DFT results

Within PBE, dipotassium hexafluoronickelate [Fm$\bar{3}$m, No. 225] (remark: without LO-TO splitting) is found to have a top zone-centre optical mode of 608 1/cm. As measured, K2NiF6 (Fm-3m) has a highest zone-centre phonon of 658 cm⁻¹ (nu3 Ni-F stretch).
zinc-blende InAs [F-43m] (+2% biaxial strain in the (110) plane) was studied in SevenNet-l3i5 (machine-learned potential) (remark: without LO-TO splitting), where its top zone-centre optical mode equals 196 1/cm. As measured, unstrained InAs (F-43m) has a highest zone-centre phonon of 221.8 cm⁻¹ (polycrystal, 295 K, micro-Raman).